First-principles data

[SevenNet-0 (machine-learned potential)] InAl3AsSb3 [Cm], +3% biaxial strain parallel to (001): volume = 30.5 Å^3/atom
[HSE06] InAl2P2Sb [Cm]: volume = 24.8 Å^3/atom
[r²SCAN] Ga3Al4As7 [I-4m2]: volume = 22.8 Å^3/atom
[PBEsol] Ti2MoZn3 [P4/mmm]: volume = 14.5 Å^3/atom
[PBEsol] ZrNBr [P4/nmm]: volume = 19.5 Å^3/atom [experiment: ZrNBr (Pmmn): volume = 21.37 Å³/atom (diffraction)]
[r²SCAN] CaO3 [Aea2]: volume = 12.1 Å^3/atom
[MACE-MPA-0 (machine-learned potential)] TaW2Ru2 [I4/mmm]: volume = 15.4 Å^3/atom
[r²SCAN] SrAu2Ga [R-3m]: volume = 23.7 Å^3/atom